Calculated properties

compound & space group & method & theoretical bandgap [eV] & experimental value \\
\hline
monoclinic Cs3SbI & C2/m & G0W0 with spin-orbit coupling & 1.38 & - \\
Sr24HfSn3O32 & Pm-3m & r²SCANh & 3.97 & - \\
trigonal Ca2Ga2S5 & P-3m1 & DD-RSH-CAM with spin-orbit coupling & 2.36 & - \\
orthorhombic Ta2SbO6F & Imma & HSE06 & 3.34 & - \\
Hf2Ge & P-62m & HSE06 & 0.00 & Hf2Ge (I4/mcm): band gap = 0 eV (metallic, no gap) \\
orthorhombic BaCaSi & Pnma & HSE06 & 0.66 & - \\
BiAsS3 & Pnma & HSE06 & 1.18 & - \\
rhombohedral Na2Mg(CO3)2 & R-3 & HSE06 & 6.60 & - \\
orthorhombic RbCu2TaSe4 & Ama2 & HSE06 & 2.60 & - \\
cubic HgRh2S4 & Fd-3m & G0W0 with spin-orbit coupling & 1.31 & - \\
orthorhombic strontium zirconium selenide & Pnma & HSEsol & 0.62 & - \\
tetragonal Mg8Cd4Zn3SnS16 & I-4m2 & r²SCANh & 1.69 & - \\
cubic ordered Ga0.25Al0.75Sb & P-43m & G0W0 with spin-orbit coupling & 1.08 & - \\
orthorhombic dicalcium silicide & - & HSE06 & 0.71 & band gap = 0.9 eV (298 K) \\
BaSrO2 & I41/amd & r2SCAN & 2.83 & - \\
cubic Zr3WN6 & Ia-3 & HSE06 & 1.87 & - \\